According to r2SCAN meta-GGA, Al1 O8 Te2 V1 in P21/c has a volume of 13.1 Å^3/atom. As measured, it has a volume of 13.05 Å³/atom (298 K, diffraction). At the HSE06 hybrid DFT level, Au2 Lu1 in I4/mmm shows a volume of 20.1 Å^3/atom.